Calculated properties

Task: estimate the r2SCAN result for hexagonal LiO (P63/mmc) (-1% uniaxial strain along [11-20]).
Answer: lattice parameter along the a axis 3.105 Å, unit-cell parameter c 7.585 Å, density 2.422 g/cc, average nearest-neighbor distance ⟨d_NN⟩ 1.779 Å, shortest center-to-vertex distance in the O coordination polyhedron 1.537 Å and longest O bond length in the first coordination shell 1.537 Å
In the lab, unstrained LiO (P63/mmc) shows a density of 2.31 g/cm³. In the lab, unstrained LiO (P63/mmc) shows a = 3.183, c = 7.726 Å (diffraction).

Q: What does r2SCAN give for Ga2Al2N3P (P3m1) (+1.6% biaxial strain in the (0001) plane)?
A: The lattice parameter along the a axis is 3.350 Å, the unit-cell parameter c is 10.76 Å, the density is 4.232 g/cc, the average nearest-neighbor distance ⟨d_NN⟩ is 1.967 Å, the shortest center-to-vertex distance in the Ga coordination polyhedron is 1.972 Å and the longest Ga bond length in the first coordination shell is 2.206 Å.